Computed values

tetragonal Si2CGe in P-4m2
functional: PET-OMat-S (machine-learned potential)
formation enthalpy: 0.29 eV atom⁻¹

tetragonal Al2CuNi in P4/mmm
functional: PBEsol
remark: doubtful: it includes the strain energy of another functional's geometry
formation enthalpy: -0.46 eV atom⁻¹

orthorhombic GaAgSSe in Amm2
functional: PBE+D3(BJ)
formation enthalpy: -0.28 eV atom⁻¹

Sn2Se3Te in P-3m1
functional: r2SCAN
remark: doubtful: it includes the strain energy of another functional's geometry
formation enthalpy: -0.34 eV atom⁻¹

monoclinic Fe2CdSr3O6 in C2/m
functional: PBE
formation enthalpy: -1.89 eV atom⁻¹

γ-titanium aluminide
functional: MACE-MPA-0 (machine-learned potential)
formation enthalpy: -0.42 eV atom⁻¹
expt.: formation enthalpy = -72.7 kJ/mol, or -0.377 eV per atom

hexagonal Ru2P3 in P6_3/mmc
functional: LAK
remark: doubtful: it includes the strain energy of another functional's geometry
formation enthalpy: -0.04 eV atom⁻¹

rhombohedral Mg2SbBr in R-3m
functional: MACE-MPA-0 (machine-learned potential)
formation enthalpy: -0.71 eV atom⁻¹

SrPd2AsSb in I4mm
functional: LAK
remark: doubtful: it includes the strain energy of another functional's geometry
formation enthalpy: -0.71 eV atom⁻¹

cubic CdAu2Y in Fm-3m
functional: MACE-MPA-0 (machine-learned potential)
formation enthalpy: -0.68 eV atom⁻¹

orthorhombic Au4V2HfSi4 in Immm
functional: PBE
formation enthalpy: -0.15 eV atom⁻¹

trigonal Ga3PAs2 in P3m1
functional: PBEsol
formation enthalpy: -0.34 eV atom⁻¹

orthorhombic Ta2LiNaS6 in Cmmm
functional: r2SCAN
formation enthalpy: -1.06 eV atom⁻¹

orthorhombic SnRbCsBrI5 in Imm2
functional: RPBE
remark: doubtful: it includes the strain energy of another functional's geometry
formation enthalpy: -0.96 eV atom⁻¹

monoclinic Ti4S7Se in Pm
functional: PBE+D3(BJ)
formation enthalpy: -1.37 eV atom⁻¹

orthorhombic BiNiBa in Pnma
functional: PBE
formation enthalpy: -0.37 eV atom⁻¹